- SrHN(010) surface in #62, slab thickness = 7.8 Å: r²SCAN surface energy 0.75 J/m2
- Pd4Au3Sn2 in #12: GGA-PBEsol volume 16.6 Å³/atom
- IrPtTe6 in #148: BEEF-vdW density of states within about 0.4 eV of the Fermi level 0.425 states/eV per atom
- Na2Li2SrP2 in #166: SCAN+rVV10 mean electron effective mass 0.42 m_e
- InGaTe3 in P1: GGA-PBEsol theoretical widest gap near the Fermi level 0.239 eV, theoretical gap between filled and empty levels 0.239 eV
- Pb7S2Se2Te3(100) surface in #2, slab thickness = 8.9 Å: HSE surface energy 0.32 J/m2
- Mg2Cd2S3Se in Amm2: GGA-PBEsol hole mass (harmonic mean over directions) 0.444 m_e, shear modulus (Hill average) 16.95 GPa, Young's modulus (Hill average) 46.27 GPa, Poisson's ratio (Hill average) 0.365, longitudinal speed of sound in a polycrystal 4.571 km/s, transverse speed of sound in a polycrystal 2.110 km/s
- Mn3Ni2(101) surface in #123, slab thickness = 10.8 Å: HSE net magnetic moment 2.89 μB/atom
- silver selenogallate (AgGaSe2) in #115: PET-MAD-S 1.6 (machine-learned potential) volume 24.8 Å³/atom; vs experimental value: AgGaSe2 (I-42d): volume = 24.26 Å³/atom (diffraction)
- HfGe(001) surface in #225, slab thickness = 5.4 Å: OFR2 density of states within about 0.2 eV of the Fermi level 0.353 states/eV per atom
- TiCoNi2Si2 in #11, neutral Ti on the Si site (TiSi) (7-fold site), 24-atom supercell: r²SCAN density of states within about 0.4 eV of the Fermi level 0.604 states/eV per atom
- silver aluminium oxide (AgAlO2) in #194, Au substituting for Ag (AuAg), site fraction 1/8: r²SCAN substitution energy 0.18 eV
- Y2FeIrGa4 in #38: r²SCAN+rVV10 (remark: not the ground state; doubtful: it includes the strain energy of another functional's geometry) formation energy -0.63 eV/atom
- Sr2RuGaN in #123, neutral N vacancy (VN), 30-atom simulation cell, with respect to the elemental phases: GGA-PBEsol formation energy 3.60 eV
- Zr2TiGa2(100) surface in #127, slab thickness = 3.5 Å: r²SCAN+SOC surface energy 2.15 J/m2
- HfSn3S7Se in #160, neutral S vacancy (VS) (site 2 of 3), 24-atom simulation cell, with respect to the elemental phases: mBEEF (remark: doubtful: it includes the strain energy of another functional's geometry) formation energy 1.36 eV
- Ag7Al in #2, neutral N in an interstitial position (N_{i}), 24-atom supercell: HSEsol density of states within about 0.4 eV of the Fermi level 0.225 states/eV per atom
- IrRh2Al3 in P4/mmm, neutral Ir-on-Al antisite (next to 8 Rh), 24-atom cell: MS-B86bl density of states within about 0.4 eV of the Fermi level 0.424 states/eV per atom
- FrLiMgTe2 in #119: r²SCAN theoretical smallest direct gap 2.913 eV
- Pd2AuAgSn4 in #10, neutral Au on the Ag site (AuAg), 32-atom supercell: HSE density of states within about 0.4 eV of the Fermi level 0.298 states/eV per atom
- HfTi4C2N3(001) surface in #12, slab thickness = 4.8 Å: r²SCAN surface energy 2.69 J/m2
- Y2MnPt3Al4 in C222, Cd substituting for Al (site 2 of 3), 1 in 12: r²SCAN density of states within about 0.4 eV of the Fermi level 0.578 states/eV per atom, spin polarisation near the Fermi level -3.47 %, net spin moment of the cell 9.93 μB, largest spin moment on one atom 3.740 μB
- Rh4NiZn in C2/m: DFT-LDA density of states within about 0.2 eV of the Fermi level 1.481 states/eV per atom
- HgZn2S2Se in #156, Au substituting for Hg (AuHg), site fraction 1/4: r²SCAN (remark: doubtful: the moment doesn't fit the electron count, so bands are partly filled on this k-mesh) net spin moment of the cell 0.778 μB, largest spin moment on one atom 0.182 μB